Calculated properties

Ti2Zn5Si in Pbam, (100) surface, 10.9 Å film
functional: rev-vdW-DF2
remark: doubtful: it includes the strain energy of another functional's geometry
surface energy: 2.01 J/m2

BaV₂O₆ in C2/m, N(O) defect (site 2 of 3), 1 in 36
functional: DFT-PBEsol
lattice constant a: 11.77 Å
lattice constant b: 3.743 Å
lattice constant c: 7.441 Å
mean distance from the doped site to its 3 nearest neighbours: 1.970 Å
change in volume per atom: 0.281 %

AgP3O8 in C2/m, (110) surface, 8.2 Å film
functional: DFT-HSE06
ionization energy: 7.55 eV

Cs₂LiMnH₆ in P-3
functional: EV93
largest spin moment on one atom: 2.051 μB

clinohedrite (CaH₂ZnSiO₅), N(O) defect (site 5 of 5), 1 in 20
functional: PBE0
remark: doubtful
calculated widest gap near the Fermi level: 3.446 eV

MgZn₄Se₄Te in Cm, Liᵢ⁰ defect, 30-atom cell, from the pure elements
functional: r²SCAN+SOC
remark: doubtful: it includes the strain energy of another functional's geometry
formation energy: 0.85 eV

Bi₃S₄ in R-3m
functional: rVV10
density of states within about 0.2 eV of the Fermi level: 0.360 states/eV per atom
elastic constant C11: 57.84 GPa
elastic constant C12: 62.41 GPa
elastic constant C13: 28.34 GPa
elastic constant C33: 39.51 GPa
elastic constant C44: 18.77 GPa

In3GaP4 in Pm, As substituting for P (site 3 of 4), 1 in 16
functional: DFT-r2SCAN
calculated widest gap near the Fermi level: 0.985 eV
calculated gap between filled and empty levels: 0.985 eV
experiment: In0.75Ga0.25P (P63mc): band gap = 1.6 eV (nanostructure, 10 K, photoluminescence assigned to band-to-band emission)

InAuAs₂(010) slab in C2/m, 5.5 Å film
functional: r²SCAN+SOC
remark: doubtful
density of states within about 0.2 eV of the Fermi level: 0.301 states/eV per atom

ordered La₂Br₂.₅Cl₀.₅ in C2/m
functional: DFT-r2SCAN
density of states within about 0.2 eV of the Fermi level: 0.415 states/eV per atom

GeTe₂, (001) film, about 12 Å thick, with Se for the outermost Te
functional: DFT (LDA)
ionization energy: 5.33 eV

Pt3Ni4Ge4 in P3m1, neutral Ni vacancy (next to 6 Ge, 3 Ni and 4 Pt), 33-atom cell, from the pure elements
functional: DFT-HSE06
remark: doubtful: it includes the strain energy of another functional's geometry
formation energy: 0.42 eV

Mn₁₃Fe₃ in Amm2, Zn(Fe) defect (next to 2 Fe and 10 Mn), 1 in 6
functional: PET-OMat-S (machine-learned potential)
substitution energy: 0.64 eV

Ag₅Cu₂(100) slab in C2/m, 9.5 Å film
functional: EAM (force field)
surface energy: 1.13 J/m2

YNi₂CuGa₄(11-20) slab in R-3m, 10.1 Å film
functional: r²SCAN+rVV10
density of states within about 0.2 eV of the Fermi level: 0.427 states/eV per atom

Ga₃Bi(10-10) slab in P6₃/mmc, 17.1 Å film
functional: DFT-r2SCAN
remark: doubtful
density of states within about 0.2 eV of the Fermi level: 0.350 states/eV per atom

half-Heusler NiMnSb in F-43m, (110) surface, 10.3 Å film
functional: DFT-PBEsol
density of states within about 0.2 eV of the Fermi level: 0.341 states/eV per atom
spin polarisation near the Fermi level: 69.29 %
largest spin moment on one atom: 3.764 μB

Fe₂PdB₂ in P4/mbm
functional: DFT-HSE06
formation energy: -0.07 eV/atom

IrNi₅Zn₆ in Cmmm
functional: DFT-PBEsol
density of states within about 0.4 eV of the Fermi level: 0.395 states/eV per atom
shear modulus (Hill average): 47.93 GPa
Young's modulus (Hill average): 132.2 GPa
Poisson's ratio (Hill average): 0.379
longitudinal speed of sound in a polycrystal: 4.897 km/s
transverse speed of sound in a polycrystal: 2.161 km/s

Ba2VO4 in I4/mmm, (001) surface, 6.6 Å film
functional: DFT (LDA)
work function: 0.89 eV

Zr₂NbSi₂ in P4/mbm
functional: DFT-r2SCAN
lattice constant a: 6.882 Å
lattice constant c: 3.749 Å

Ti₂Pd₂Ag(100) slab in P4/mbm, 14.8 Å film
functional: optB88-vdW
density of states within about 0.2 eV of the Fermi level: 1.187 states/eV per atom

NbWMo₂ in F-43m, Ti(W) defect, 1 in 8
functional: DFT-r2SCAN
density of states within about 0.4 eV of the Fermi level: 0.530 states/eV per atom

MgIn2HfO6 in R3, Ga substituting for In (site 1 of 2), 1 in 8
functional: DFT-HSE06
remark: doubtful: it includes the strain energy of another functional's geometry
substitution energy: -0.53 eV

Li₄IrO₅(110) slab in I4/m, 9.4 Å film
functional: DFT-HSE06
work function: 5.14 eV

LaScTl₂Se₄ in P2/m, Cd(Sc) defect, 1 in 4
functional: DFT-PBEsol
calculated widest gap near the Fermi level: 0.514 eV
calculated gap between filled and empty levels: 0.000 eV

Hg₃STe₂ in C2
functional: DFT-PBEsol
bulk modulus: 23 GPa

Ti₃Sn in Pm-3m, Pt(Ti) defect, 1 in 24
functional: DFT-r2SCAN
density of states within about 0.4 eV of the Fermi level: 1.347 states/eV per atom

Lu2BiO2, (101) film, about 7 Å thick (on the ordered crystal's own axes), with Sc for the outermost Lu
functional: DFT-r2SCAN
calculated band gap: 0.00 eV

TiMnIrZn, (110) film, about 8 Å thick, with Ta for the outermost Ti
functional: HISS
density of states within about 0.2 eV of the Fermi level: 0.179 states/eV per atom
spin polarisation near the Fermi level: 92.19 %
largest spin moment on one atom: 4.263 μB

NiAl2 in C2/m
functional: DFT-r2SCAN
density of states within about 0.2 eV of the Fermi level: 0.374 states/eV per atom

AgIn₂Po₃At in P1
functional: r²SCAN+D3(BJ)
calculated gap between filled and empty levels: 0.138 eV